Si (space group Ia-3), +1.5% biaxial strain in the (110) plane
functional: SCC-DFTB (tight binding)
remark: without LO-TO splitting
maximum zone-center phonon frequency (no LO-TO splitting): 458 cm-1
observed: unstrained Si (Fd-3m): highest zone-centre phonon 520.9 cm⁻¹ (Raman)

tetragonal BaPdTe2 (space group I-4m2, tetragonal)
functional: DFT-PBEsol
bulk modulus K: 56 GPa

rhombohedral Pb2Hg2SeTe3 (space group R-3m, rhombohedral)
functional: DFT-PBEsol
remark: doubtful
DOS within ~0.2 eV of E_F: 0.258 states/eV per atom

half-Heusler LiAlGe
functional: AM05
V/N: 17.9 Å^3/atom
observed: volume 17.81 Å³/atom (293 K, diffraction)

Pt4AgTiCu4 (space group Pmmm), at 20 GPa
functional: DFT-r2SCAN
wavenumber of the lowest-lying optical phonon at the Brillouin zone centre (negative if imaginary): 50.48 cm-1

orthorhombic Cu2SiS3 (space group Cmc2_1, orthorhombic), uniaxial [100] strain of +2%, laterally clamped
functional: B3LYP
theoretical minimum direct energy gap: 2.882 eV
E(ε) − E(0): 2.523 meV per atom
uniaxial tensile stress (negative in compression): 2.092 GPa
observed: unstrained Cu2SiS3 (Cc): band gap 2.56 eV (powder)

La2Cr4SiGe3C2 (space group I4mm)
functional: LDA+SOC
net magnetization: 0.28 μ_B/atom

D022 TaAl3, +0.75% shear deformation between [100] and [001]
functional: DFT-PBEsol
remark: without LO-TO splitting
maximum zone-center phonon frequency (no LO-TO splitting): 360 cm-1

Y3PdAg2 (space group P4/mmm)
functional: DFT-HSE06
DOS within ~0.4 eV of E_F: 0.579 states/eV per atom

hexagonal CaAu3B (space group P-6m2, hexagonal)
functional: r2SCAN+SOC
heat of formation: -0.12 eV atom⁻¹

rhombohedral Ga2SeS (space group R3m, rhombohedral), +1% equibiaxial strain in (0001)
functional: PBEsol on HSE06 bands + SOC
μ_n (directional avg., T = 300 K): 110.5 cm2/V·s
average electron mobility in the strained plane at 300 K: 112.1 cm2/V·s
300 K electron mobility, perpendicular to the plane of strain: 107.4 cm2/V·s
hole mobility μ_h at 300 K (averaged over directions): 86.69 cm2/V·s
μ_h (strain-plane average, 300 K): 31.75 cm2/V·s
μ_h (300 K, perpendicular to the strained plane): 196.6 cm2/V·s
observed: Ga2SeS (alloy, P63/mmc): electron mobility 80 cm²/(V s) (1.5e+12 carriers per cm³, 295 K, Hall mobility, Hall effect)

Y2C electride (space group R-3m), +0.8% biaxial strain in the (0001) plane
functional: HSE12s
V/N: 23.4 Å^3/atom
observed: unstrained Y2C (R-3m): volume 22.71 Å³/atom (diffraction)

khatyrkite (Al2Cu)
functional: PET-OMAD-S (machine-learned potential)
heat of formation: -0.17 eV atom⁻¹
observed: formation enthalpy -40.2 kJ/mol (θ)

triclinic SrCu2SiS3Se (space group P1, triclinic)
functional: DFT (LDA)
remark: doubtful: it includes the strain energy of another functional's geometry
heat of formation: -0.94 eV atom⁻¹

ZrVSe4 (space group C2/m)
functional: rVV10
remark: without LO-TO splitting
maximum zone-center phonon frequency (no LO-TO splitting): 249 cm-1

tetragonal Sr3Y2Ag2O5Se2 (space group I4/mmm, tetragonal)
functional: DFT-r2SCAN
harmonic mean of the directional hole effective masses: 0.881 m_e

hexagonal VFeBi (space group P6_3/mmc, hexagonal)
functional: DFT (LDA)
remark: doubtful
electron spin polarization in an energy window around E_F: 13.36 %
maximum spin magnetic moment on a single atom: 0.293 Bohr magnetons

monoclinic Sr2Al2O5 (space group C2/m, monoclinic)
functional: DFT-PBEsol
CBM effective mass: 0.37 m_e

LiO (space group C2/m), -3.6% uniaxial strain along [010], other dimensions held
functional: DFT-r2SCAN
mean NN distance: 1.708 angstrom
minimum first-shell distance around O: 1.511 angstrom
longest O–neighbour distance in the first coordination sphere: 1.511 angstrom

rhombohedral InGaPSb (space group R3m, rhombohedral), in the InGaAsSb lattice
functional: DFT-r2SCAN
mean NN distance: 2.609 angstrom
mean bond length between the P site and its 4 nearest neighbours: 2.587 angstrom

tetragonal La2PTe (space group P4/mmm, tetragonal), in the La2AsTe lattice
functional: DFT-r2SCAN
product of resistivity and electron mean free path in the ab plane: 21.34 10⁻¹⁶ Ω m²
c-axis resistivity scaling figure of merit (ρ_0λ): 23.23 10⁻¹⁶ Ω m²

ZnCdAlGa3O8 (space group P-1)
functional: r2SCAN+D3(BJ)
V/N: 10.5 Å^3/atom

NbWMo4 (space group Cmm2)
functional: DFT-HSE06
theoretical band gap: 0.00 eV

tetragonal MgZnO2 (space group P4/nmm, tetragonal), (001) in-plane biaxial strain of -3%, no out-of-plane cell relaxation
functional: DFT-HSE06
theoretical band gap: 4.07 eV
observed: MgZnO2 (alloy, P63mc): band gap 4.5 eV (film)

cubic Fe3In (space group Pm-3m, cubic)
functional: MACE-MPA-0 (machine-learned potential)
bulk modulus K: 149 GPa

InAl2NSb2 (space group Cm)
functional: DFT-HSE06
DOS within ~0.2 eV of E_F: 0.207 states/eV per atom

trigonal AlB2As3 (space group P3m1, trigonal)
functional: PET-OMat-S (machine-learned potential)
V/N: 17.0 Å^3/atom

TiV2N (space group P4/nmm)
functional: DFT-PBEsol
remark: without LO-TO splitting
maximum zone-center phonon frequency (no LO-TO splitting): 638 cm-1

tetragonal Zn2PbGeP4 (space group I-4, tetragonal)
functional: DFT-PBEsol
polycrystalline longitudinal sound velocity: 4.977 km/s
transverse elastic wave velocity in the polycrystal: 2.825 km/s
elastic Debye temperature θ_D: 336.2 K

tetragonal Hg2TeS (space group P-4m2, tetragonal)
functional: DFT-HSE06
remark: doubtful: it includes the strain energy of another functional's geometry
E_mix (ref. HgTe and HgS, both F-43m): 33.20 meV per atom

tetragonal Mg3BN3 (space group P4/mmm, tetragonal), under 15 GPa pressure
functional: PET-OMAD-S (machine-learned potential)
V/N: 9.6 Å^3/atom
observed: Mg3BN3 (P63/mmc) at ambient pressure: volume 12.46 Å³/atom (diffraction)

rhombohedral AlB4N5 (space group R3m, rhombohedral), under 15 GPa pressure
functional: DFT-r2SCAN
lattice parameter a: 2.632 angstrom
cell length c: 32.45 angstrom
density ρ: 3.588 g/cm³
mean NN distance: 1.551 angstrom
minimum first-shell distance around B: 1.510 angstrom
longest B–neighbour distance in the first coordination sphere: 1.607 angstrom